DFT-HSE06 predicts that the (010) facet of GaNbO₄ (P2/c) (11.1 Å thin film) has a theoretical band gap of 4.36 eV. DFT (LDA) gives a sheet of InSbSe (remark: doubtful) an electron affinity of 4.22 eV. DFT-PBEsol gives a neutral missing Sc atom (site 2 of 2) in YSc₇N₈ (Fm3̄m) (32-site supercell, all Δμ = 0 relative to the elemental phases) a formation energy of 10.08 eV. DFT-r2SCAN predicts that Sn incorporated on the Al sublattice (site 6 of 6) in GaAl₆P₂As₅ (R3m) (1-in-18 replacement) has a lattice constant a of 4.001 Å, a lattice constant c of 68.03 Å, a mean distance from the doped site to its 4 nearest neighbours of 2.626 Å and a change in volume per atom of 1.334 %. DFT-PBEsol gives a (101̄0)-oriented slab of SnAs (~10 Å thick, outermost As replaced by Sb) a theoretical band gap of 0.00 eV. SOGGA gives the (100) facet of CaRuRhC₂ (I4̄m2) (7.4 Å thin film) (remark: doubtful: it includes the strain energy of another functional's geometry) a surface energy of 1.71 J/m². DFT-HSE06 predicts that the (100) surface of Ca4ZnO5 (I4) (11.0 Å film) has a mean distance to the nearest neighbour of 2.187 Å, a distance between the film's outermost nuclei of 10.44 Å and a shortest distance between two atoms of 1.976 Å. DFT-HSE06 gives the (001) facet of SrCaInN (Cmcm) (7.4 Å thin film) (remark: doubtful: it includes the strain energy of another functional's geometry) a surface energy of 0.62 J/m². HSE12s gives RuCo₂Cu₂Al₅ (Amm2) a density of states within about 0.4 eV of the Fermi level of 0.171 states/eV per atom, a spin polarisation near the Fermi level of 14.58 % and a largest spin moment on one atom of 1.858 μB. DFT-r2SCAN predicts that the (101) surface of PdNiSn4 (P4/mmm) (14.6 Å film) has a surface energy of 0.60 J/m². DFT-r2SCAN gives the (101) facet of Ag₇Cu₃ (P4/mmm) (8.4 Å thin film) a mean distance to the nearest neighbour of 2.665 Å, a distance between the film's outermost nuclei of 7.619 Å and a shortest distance between two atoms of 2.416 Å. DFT-PBEsol predicts that Ti2In2N (C2/m) has a density of states within about 0.4 eV of the Fermi level of 0.519 states/eV per atom. DFT-PBEsol gives ZrWMo2S8 (P-6m2) a density of states within about 0.4 eV of the Fermi level of 0.145 states/eV per atom. DFT-r2SCAN gives an atomically thin sheet of FeGeOSe (Pca2₁) (1-layer-thick film) (remark: not the ground state) an ionization potential of 4.63 eV. DFT-HSE06 predicts that hexagonal La2O3 (P-3m1) has a bulk modulus of 123 GPa. Experimentally, it has a bulk modulus of 113 GPa (powder, high-pressure equation of state). r2SCAN+D3(BJ) predicts that an atomically thin sheet of CuC₄N₂H₄Cl₂ (C2/m) (2 layers thick) has a net magnetic moment of 0.08 μB per atom.